First-principles data

Formula  Space group  Case  experimental value  Theory  Remark  Result
Sc₃NiSi₃  C2/m, no. 12  -4.5% (001) biaxial strain, out-of-plane dimension fixed  -  GGA-PBEsol  -  average nearest-neighbor distance 2.429 Å; distance from nickel to the closest atom in its first coordination shell 2.211 Å; maximum distance from Ni to its first-shell neighbors 2.364 Å
rock-salt CaS  Fm-3m  -  smallest direct gap 5.3 eV  r²SCAN  -  calculated direct band gap 3.662 eV
zinc-blende CuCl  F-43m  -  hole mass 1.8 m_e (from exciton reduced and total masses, exciton spectroscopy), shear modulus 8.9 GPa, Young's modulus 24.8 GPa, C11 45.4 GPa (cubic, single crystal, 298 K), C12 36.3 GPa (cubic, single crystal, 298 K)  LDA  -  hole eff. mass (directional harmonic avg.) 0.613 m₀; polycrystalline shear modulus in the Voigt-Reuss-Hill approximation 7.29 GPa; polycrystalline Young's modulus (Hill) 21.22 GPa; elastic stiffness constant C11 84.49 GPa; elastic stiffness constant C12 79.24 GPa
vanadium(V) oxide (V₂O₅)  Pbam, no. 55  at a pressure of 10 GPa  V2O5 (Pmmn) at ambient pressure: volume 12.91 Å³/atom (diffraction)  PET-MAD-S 1.6 (machine-learned potential)  -  volume per atom 10.4 Å^3/atom
W₆PtPd  P4/mmm, no. 123  -  -  GGA-PBEsol  doubtful: it includes the strain energy of another functional's geometry  ΔEf 0.09 eV per atom
molybdenum (Mo)  I4/mmm, no. 139  -  -  GGA-PBE  -  density of states within about 0.4 eV of the Fermi energy 0.969 states/eV per atom
W₃MoTe₈  Pm, no. 6  ε_[001] = +1.5%, uniaxial  -  PBE+D3(BJ)  -  maximum distance from Te to its first-shell neighbors 2.816 Å; mean transverse normal strain -0.247 %
MgHfTiO5  Amm2  -  -  GGA-PBEsol  -  maximum distance from Ti to its first-shell neighbors 2.170 Å
GaAlB2N4  Amm2  +1% uniaxial strain along [100]  -  LDA  -  hole eff. mass (directional harmonic avg.) 0.624 m₀
Ti₂TaCu₃  P3m1, no. 156  at a pressure of 15 GPa  -  GGA-PBEsol  -  cell parameter a 2.643 Å; unit-cell parameter c 13.07 Å; D_calc 9.810 g cm⁻³; average nearest-neighbor distance 2.580 Å; distance from titanium to the closest atom in its first coordination shell 2.615 Å; maximum distance from Ti to its first-shell neighbors 2.912 Å
rock-salt chromium mononitride  -  -  -  GGA-PBEsol  not the ground state  net magnetic moment μ 0.95 Bohr magnetons per atom
LiNbNCl  P6̄m2, no. 187  -  -  GGA-PBEsol  -  volume per atom 13.1 Å^3/atom
Na₂SrV₄O₁₂  P4/nbm, no. 125  ε_[110] = +3%, uniaxial  -  HSE06  -  calculated bandgap 4.49 eV
Ca₂ScVO₆  P2₁/c, no. 14  -  -  CHGNet 0.3.0 (machine-learned potential)  -  min. optical phonon freq. at Γ (imag. as negative) -304.5 1/cm
fluorite-type AuGa₂  -  -  -  GGA-PBE  -  density of states within about 0.2 eV of the Fermi energy 0.325 states/eV per atom; mean Fermi velocity ⟨vF⟩ 11.32 10⁵ m/s; polycrystalline shear modulus in the Voigt-Reuss-Hill approximation 17.36 GPa; polycrystalline Young's modulus (Hill) 48.16 GPa; elastic stiffness constant C11 86.07 GPa; elastic stiffness constant C12 63.95 GPa
Mn₃Cu₃GaO₈  C2/m, no. 12  -  -  PBE+U  -  cell parameter a 11.14 Å; lattice parameter b 6.445 Å; unit-cell parameter c 6.801 Å; conventional unit cell angle β 123.2 degrees
Cs2RbPb3I9  P-3m1  -  -  GGA-PBE  -  volume per atom 52.2 Å^3/atom
SnGeSi₄  Imm2, no. 44  -  -  GGA-PBEsol  -  ΔEf 0.09 eV per atom
SiGe₂N₄  P2₁/m, no. 11  at a pressure of 12 GPa  -  PET-OMat-S (machine-learned potential)  -  volume per atom 11.3 Å^3/atom
WHfV₂O₈  Cmmm, no. 65  AFM, alternating (001) planes  -  vdW-DF  -  density of states within about 0.4 eV of the Fermi energy 0.652 states/eV per atom; largest on-site spin moment 1.233 Bohr magnetons
CsPbBr₂I  Imma, no. 74  C2/m ordering  -  GGA-PBEsol  -  D_calc 4.832 g cm⁻³; average nearest-neighbor distance 3.229 Å; cell parameter a 8.588 Å; lattice parameter b 11.72 Å; unit-cell parameter c 8.564 Å
Sn₇ZnO₈  Pmm2, no. 25  biaxial ε∥ = -0.5%, (001) plane  -  PBE+D3(BJ)  -  volume per atom 17.3 Å^3/atom
zircon-type ScPO4  I41/amd  +0.5% biaxial strain in the (001) plane  unstrained ScPO4 (I41/amd): a = 6.574, c = 5.791 Å (diffraction); unstrained ScPO4 (pretulite, I41/amd): density 3.71 g/cm³ (calculated from X-ray cell)  GGA-PBEsol  -  cell parameter a 6.618 Å; unit-cell parameter c 5.771 Å; D_calc 3.678 g cm⁻³; average nearest-neighbor distance 1.649 Å; distance from phosphorus to the closest atom in its first coordination shell 1.546 Å; maximum distance from P to its first-shell neighbors 1.546 Å
Sn₃Pb₃Si₂  Pmm2, no. 25  at a pressure of 2 GPa  -  r²SCAN  -  volume per atom 32.0 Å^3/atom